Calculated properties

## periclase (magnesium monoxide)
MS2 results
speed of sound for longitudinal waves: 9.76 km s⁻¹
transverse sound velocity vt: 6.07 km s⁻¹
θ_Debye: 947 K
experimental value: longitudinal speed of sound 9.692 km/s (periclase, single crystal, 298 K, isotropic average from single-crystal data), transverse speed of sound 6.05 km/s (298 K), Debye temperature 946 K (periclase, single crystal)

## L12 YbIn₃
PBE results
speed of sound for longitudinal waves: 3.03 km s⁻¹
transverse sound velocity vt: 1.76 km s⁻¹
θ_Debye: 197 K

## Ba2 Cl2 Cu3 O4 (space group No. 139)
r2SCAN+U results
speed of sound for longitudinal waves: 4.46 km s⁻¹
transverse sound velocity vt: 2.41 km s⁻¹
θ_Debye: 275 K

## Cr (space group Im-3m)
BLYP results
speed of sound for longitudinal waves: 6.57 km s⁻¹
transverse sound velocity vt: 3.90 km s⁻¹
θ_Debye: 550 K
experimental value: longitudinal speed of sound 6.65 km/s (isotropic), transverse speed of sound 3860 m/s, Debye temperature 630 K (compiled low-temperature limit)

## yttrium tritelluride (space group No. 63)
r2SCAN+D3 results
speed of sound for longitudinal waves: 3.46 km s⁻¹
transverse sound velocity vt: 1.94 km s⁻¹
θ_Debye: 197 K
experimental value: Debye temperature 184 K (in the charge-density-wave state, from the low-temperature heat capacity, on a single crystal)

## orthorhombic elemental iodine (space group No. 64)
MS2 results
speed of sound for longitudinal waves: 1.74 km s⁻¹
transverse sound velocity vt: 1.06 km s⁻¹
θ_Debye: 80.1 K
experimental value: Debye temperature 106 K (calorimetric, heat capacity Debye fit)

## CoSb2O6 (space group P42/mnm)
optB88-vdW results
speed of sound for longitudinal waves: 6.71 km s⁻¹
transverse sound velocity vt: 3.64 km s⁻¹
θ_Debye: 522 K

## zinc blende ZnS (space group No. 216)
optB88-vdW results
speed of sound for longitudinal waves: 5.34 km s⁻¹
transverse sound velocity vt: 2.84 km s⁻¹
θ_Debye: 343 K
experimental value: longitudinal speed of sound 5.36 km/s (sphalerite), transverse speed of sound 2.776 km/s (295 K, Voigt-Reuss-Hill average of measured elastic constants), Debye temperature 315 K (zincblende)

## molybdenum (space group No. 229)
r2SCAN+rVV10 results
speed of sound for longitudinal waves: 6.65 km s⁻¹
transverse sound velocity vt: 3.56 km s⁻¹
θ_Debye: 473 K
experimental value: longitudinal speed of sound 6.25 km/s (polycrystal, 295 K), transverse speed of sound 3.4 km/s (293 K), Debye temperature 450 K (calorimetric, low-temperature limit)

## Pb2 Pd1 (space group No. 140)
PBEsol results
speed of sound for longitudinal waves: 2.96 km s⁻¹
transverse sound velocity vt: 1.32 km s⁻¹
θ_Debye: 156 K
experimental value: Debye temperature 152 K (calorimetric, low-temperature specific heat)

## hexagonal Sc₃In (space group No. 194)
r2SCAN+D4 results
speed of sound for longitudinal waves: 5.30 km s⁻¹
transverse sound velocity vt: 3.11 km s⁻¹
θ_Debye: 361 K
experimental value: Debye temperature 343 K (from elastic constants, sound velocity)

## alpha-stannous sulfide (space group No. 62)
r²SCAN results
speed of sound for longitudinal waves: 3.17 km s⁻¹
transverse sound velocity vt: 1.92 km s⁻¹
θ_Debye: 209 K
experimental value: longitudinal speed of sound 3715 m/s (ultrasonic pulse echo), transverse speed of sound 1701 m/s, or 1.701 km/s (ultrasonic pulse echo), Debye temperature 270 K (orthorhombic, 80 K)

## chalcopyrite copper indium ditelluride
optB88-vdW results
speed of sound for longitudinal waves: 3.44 km s⁻¹
transverse sound velocity vt: 1.78 km s⁻¹
θ_Debye: 186 K
experimental value: longitudinal speed of sound 3.52 km/s (at room temperature, by ultrasonic pulse-echo, on a polycrystal), transverse speed of sound 1.853 km/s (polycrystal, 295 K, ultrasonic pulse-echo), Debye temperature 195 K (chalcopyrite, calorimetric, 0 K value, low-temperature specific heat)

## L12 Cu₃Au (space group No. 221)
PBEsol results
speed of sound for longitudinal waves: 4.43 km s⁻¹
transverse sound velocity vt: 2.12 km s⁻¹
θ_Debye: 300 K
experimental value: Debye temperature 285 K (ordered L1_2, calorimetric)

## β-iron monoselenide (space group No. 129)
PBE results
speed of sound for longitudinal waves: 2.30 km s⁻¹
transverse sound velocity vt: 1.44 km s⁻¹
θ_Debye: 78.2 K
experimental value: Debye temperature 210 K (calorimetric, specific heat)

## La4Ni3O10 (space group Cmce)
revPBE results
speed of sound for longitudinal waves: 5.04 km s⁻¹
transverse sound velocity vt: 2.67 km s⁻¹
θ_Debye: 377 K
experimental value: La4Ni3O10 (trilayer Ruddlesden-Popper, monoclinic P21/a, P21/c): Debye temperature 450 K (single crystal, calorimetric, low-temperature heat capacity fit)

## corundum-type divanadium trioxide (space group No. 167)
vdW-DF3-opt2 results
speed of sound for longitudinal waves: 8.75 km s⁻¹
transverse sound velocity vt: 4.73 km s⁻¹
θ_Debye: 736 K
experimental value: longitudinal speed of sound 7.517 km/s (α-Al2O3 type (trigonal), single crystal, 273 K, Hill average, ultrasonic pulse), transverse speed of sound 4.058 km/s (α-Al2O3 type (trigonal), single crystal, 273 K, Hill average, ultrasonic pulse), Debye temperature 580 K

## Mn5Si3-type Zr₅Si₃
r2SCAN+D3 results
speed of sound for longitudinal waves: 6.63 km s⁻¹
transverse sound velocity vt: 3.95 km s⁻¹
θ_Debye: 487 K
experimental value: Debye temperature 434 K (calorimetric, low-temperature specific heat)

## In3 La1 (space group No. 221)
LDA results
speed of sound for longitudinal waves: 3.69 km s⁻¹
transverse sound velocity vt: 2.05 km s⁻¹
θ_Debye: 231 K
experimental value: Debye temperature 170 K (AuCu3 type, calorimetric, specific heat)